crystal; space group; case; method; computed E_gap [eV]; measured
RuNiSi4; #123; (1 0 1) surface plane, 15.9 Å thin film; r2SCAN; 0.00; -
zirconium titanate (ZrTiO4); #18; (0 1 0) surface plane, 12.8 Å thin film; optB88-vdW; 2.69; bulk ZrTiO4 (alloy, Pbcn): band gap = 3.65 eV (diffuse reflectance at room temperature)
CsCl-type YIr; -; (1 1 0) surface plane, 14.3 Å thin film; PBEsol; 0.00; -
CdHgZnTe3; Imm2; (010) surface, 9.2 Å film; HSE06@PBE; 1.72; -
orthorhombic GeS; Pnma; sheet, 3 layers; rev-vdW-DF2; 1.33; GeS (Pnma): band gap = 1.6 eV (nanostructure, 60 layers, absorption edge)
MnTe; P63/mmc; (11-20) surface, 8.1 Å film; PBEsol; 0.00; bulk MnTe (NiAs type, P63/mmc): band gap = 1.27 eV
beta-molybdenum digermanide; -; (1 1 0) surface plane, 11.8 Å thin film; r2SCAN; 0.00; bulk MoGe2 (phase not stated): band gap = 0 eV (metallic, no gap)
NaSbSeTe; #160; -; HSE06@PBE; 1.35; -
Sn3PbSe4; Pm-3m; -; PBEsol; 0.00; -
silicon diselenide (SiSe2); #72; -; HSE06@PBE; 2.31; SiSe2 (phase not stated): band gap = 2.4 eV
Al3BP4; #8; -; PBE0@PBE; 2.22; -
Ag3PS3; #161; -; HSE06@PBE; 1.87; -